Computed values

r2SCAN+U gives columbite-type nickel niobate an atomic volume of 11.2 Å^3/atom. Experimentally, NiNb2O6 (Pbcn) has a volume of 11.16 Å³/atom (diffraction).
r2SCAN+rVV10 gives cubic Cs3Sb in Fm-3m an atomic volume of 46.8 Å^3/atom.